C2H9N4NaO3S (P-1): theory against experiment

Volume: calculated: r²SCAN+rVV10 9.66 Å³/atom | experiment: 10.42 Å³/atom (296 K, diffraction)